First-principles data

## monoclinic wolframite-type CuWO$_4$, +1% isotropic strain within the (010) plane
DFT (PBEsol) results
remark: not the ground state
V/N: 10.8 A^3/atom
experimental value: unstrained CuWO4 (P-1): volume = 11.02 Å³/atom (diffraction)

## CaMg$_3$Se$_4$ [Cm, no. 8], P = 2 GPa
DFT (LDA) results
calculated minimum direct band gap: 1.789 eV

## La$_3$BiS$_3$ [C2/m, no. 12]
HISS results
effective mass of electrons: 0.37 m0

## SrCaHf$_2$N$_4$ [P4mm, no. 99], +1.6% isotropic strain within the (001) plane
DFT (PBEsol) results
V/N: 16.2 A^3/atom

## SrCu$_2$SiS$_4$ [I$\bar{4}$2m, no. 121], +3.6% isotropic strain within the (001) plane
DFT (PBEsol) results
remark: without LO-TO splitting
highest-frequency Γ mode without LO–TO splitting: 501 cm-1

## YCu5Sb [P4/mmm], on the lattice of YPd5Sb
sX-LDA results
DOS near E$_F$ (about ±0.2 eV): 0.478 states/eV per atom

## HgPb$_2$Sn$_3$Te$_6$ [C2/m, no. 12]
DFT (PBEsol) results
DOS near E$_F$ (about ±0.4 eV): 0.309 states/eV per atom

## Ca$_2$RhLiN [P4/mmm, no. 123]
DFT (PBEsol) results
second-order elastic constant C$_{33}$: 286.9 GPa
second-order elastic constant C$_{44}$: 31.18 GPa
direction-averaged Drude plasma frequency: 4.064 eV
in-plane Drude plasma frequency: 2.592 eV
c-axis Drude plasma frequency: 6.009 eV
bulk resistivity × MFP, directional mean: 14.79 10⁻¹⁶ Ω m²

## BaZn$_3$In [I4mm, no. 107]
DFT (r2SCAN) results
DOS near E$_F$ (about ±0.2 eV): 0.552 states/eV per atom

## CdInAlSe$_3$Te [P1, no. 1], ε_[100] = +3.6%, uniaxial
PET-OMat-S (machine-learned potential) results
E$_{strain}$: 3.254 meV atom⁻¹
longitudinal stress in uniaxial tension (+) or compression (−): 0.983 GPa

## Ru$_6$AlSi [P4/mmm, no. 123]
r²SCAN+rVV10 results
DOS near E$_F$ (about ±0.2 eV): 1.544 states/eV per atom

## ScPdNi$_4$ [F$\bar{4}$3m, no. 216], ε_[110] = +3%, uniaxial
DFT (LDA) results
DOS near E$_F$ (about ±0.2 eV): 1.197 states/eV per atom
E$_{strain}$: 8.161 meV atom⁻¹
longitudinal stress in uniaxial tension (+) or compression (−): 7.030 GPa

## Sr$_4$SnTe$_5$ [I4/mmm, no. 139]
evGW0@PBEsol results
calculated minimum direct band gap: 1.279 eV

## CuSiPS [R3m]
PET-OMAD-S (machine-learned potential) results
compression modulus: 97 GPa

## Li3Ru [P63/mmc]
SOGGA results
formation energy: 0.53 eV per atom

## K$_2$Pd$_2$PtTe$_4$ [C2/m, no. 12]
DFT (r2SCAN) results
direction-averaged hole mass m$_h$ (harmonic mean): 0.786 m0

## Mg2C3 [Pnnm], -1.2% biaxial strain in the (001) plane
PET-OMat-S (machine-learned potential) results
V/N: 12.7 A^3/atom

## BaSrAuO$_2$I [C2/m, no. 12]
DFT (r2SCAN) results
V/N: 26.8 A^3/atom

## BaRaZrSnO$_6$ [F$\bar{4}$3m, no. 216]
LAK results
V/N: 15.0 A^3/atom

## LiCaCoH$_6$ [F$\bar{4}$3m, no. 216]
DFT (r2SCAN) results
formation energy: -0.50 eV per atom

## V$_6$Sn$_2$O [Fm$\bar{3}$m, no. 225]
DFT (r2SCAN) results
DOS near E$_F$ (about ±0.2 eV): 1.359 states/eV per atom

## Mg$_2$WPt$_3$ [P4/mmm, no. 123]
DFT (r2SCAN) results
ρ$_{calc}$: 14.67 g/cm3
average nearest-neighbor distance ⟨d$_{NN}$⟩: 2.748 Å
unit-cell edge length a: 2.837 Å
c: 11.50 Å
mean bond length between the Pt site and its 12 nearest neighbours: 2.796 Å

## PtNiGa [P6$_3$/mmc, no. 194]
PBEsol+DMFT results
largest long-lived d-shell local moment in the paramagnetic state: 0.089 μB
maximum equal-time d-shell moment: 0.975 μB
ratio of the quasiparticle effective mass to the band mass: 1.287

## MgAg$_2$Al$_2$ [C2/m, no. 12]
PET-MAD-S 1.6 (machine-learned potential) results
lowest zone-centre optic mode frequency (negative when imaginary): 76.09 cm-1